| formula | space group | system | theory | remark | result | measured |
|---|---|---|---|---|---|---|
| K2PdBr4 | P4/mmm | Cu substituting for Pd, 25% Cu | PBE+U | - | net μ_spin per cell 0.999 μB; maximum site-projected spin moment 0.441 μB | - |
| SnPtS4 | P2/m | free-standing 2D crystal, 3L | HSE06@PBE | - | IP 6.53 eV | - |
| BaSrHf2O6(100) surface | I-42m | 5.9-Å-thick slab | DFT-PBE | - | IP 4.89 eV | - |
| 4H-ZnS(11-20) surface | - | 5.7-Å-thick slab | DFT-PBEsol | - | nearest-neighbor distance averaged over all atoms 2.263 Å; film thickness (nucleus to nucleus) 4.069 Å; closest atom–atom distance 2.236 Å | - |
| vacancy-ordered double perovskite Cs2SnCl6 | - | - | MS2 | - | theoretical electronic band gap 3.17 eV | optical gap 4.89 eV (powder, diffuse reflectance) |
| In4GaSbAs4 | Imm2 | - | PET-OMat-S (machine-learned potential) | - | aggregate compressional wave velocity V_P 3.918 km/s; isotropic aggregate V_S 2.204 km/s; elastic-constant Debye temperature T_D 235.8 K | - |
| Ga4AlN5 | I-4 | - | DFT-PBEsol | - | isotropic aggregate V_S 4.421 km/s; elastic-constant Debye temperature T_D 654.3 K | - |
| YSc | P-6m2 | - | DFT (LDA) | - | theoretical electronic band gap 0.00 eV | - |
| Sc2InAl2N5 | Cm | neutral N vacancy (next to 2 Al, 2 In and 2 Sc), 30-atom cell, from the pure elements | DFT-PBE | - | defect formation enthalpy ΔH_f 2.65 eV | - |
| maldonite (Au2Bi) | - | - | WC | doubtful | mean density of states in a window of roughly ±0.4 eV centred on E_F 0.225 states/eV per atom | - |
| PdAl2(311) surface | Fm-3m | 8.9-Å-thick slab | DFT-r2SCAN | - | workfunction 4.36 eV | - |
| W3MoS4Se4 | P1 | neutral selenium interstitial (Se_{i}), pure-element reservoirs, 24-atom supercell | MACE-MPA-0+D3(BJ) (machine-learned potential) | - | defect formation enthalpy ΔH_f 2.00 eV | - |
| Ca2CuO2Br2 | - | selenium substitutional on bromine (Se_{Br}) in a sheet, 1/8 substitution | optB88-vdW | - | mean density of states in a window of roughly ±0.4 eV centred on E_F 0.175 states/eV per atom | - |
| BaMg2Sb2 | P-3m1 | (10-11) surface, 14.9 Å film | HSE06+D3(BJ) | - | theoretical electronic band gap 1.34 eV | - |
| PtNiGeSi(010) surface | P2_1/m | 7.1-Å-thick slab | optB88-vdW | - | workfunction 4.79 eV | - |
| TaWN2(11-20) surface | P-6m2 | 7.3-Å-thick slab | r2SCAN+SOC | - | mean density of states in a window of roughly ±0.2 eV centred on E_F 0.442 states/eV per atom | - |
| SiC3 | Fmm2 | - | DFT (LDA) | - | theoretical electronic band gap 0.61 eV | - |
| TaMoN2 | P-6m2 | neutral molybdenum antisite on the tantalum site (Mo_{Ta}), supercell size: 36 atoms | r2SCAN+rVV10 | - | mean density of states in a window of roughly ±0.4 eV centred on E_F 0.430 states/eV per atom | - |
| TiTaW2(010) surface | Cmm2 | 9.2-Å-thick slab | PET-OMAD-S (machine-learned potential) | - | surface energy per unit area 2.75 J/m2 | - |
| HfVSe4(001) surface | P2_1/c | 8.9-Å-thick slab | DFT-r2SCAN | - | total magnetic moment per atom 0.17 μB/atom | - |
| Li2AgSn | F-43m | - | r2SCAN+rVV10 | doubtful: it includes the strain energy of another functional's geometry | formation energy from the elements -0.37 eV/atom | - |
| SnSiO4 | Cmmm | - | DFT-PBE | - | theoretical smallest valence-to-conduction band gap at the same k-point 2.494 eV | - |
| SrTiO3 | Pm | - | DFT-PBEsol | - | a-axis length 3.894 Å; length of lattice vector b 3.894 Å; unit-cell parameter c 3.905 Å | - |
| Zr3TiN2(010) surface | Amm2 | 15.4-Å-thick slab | DFT (LDA) | doubtful: it includes the strain energy of another functional's geometry | surface energy per unit area 2.51 J/m2 | - |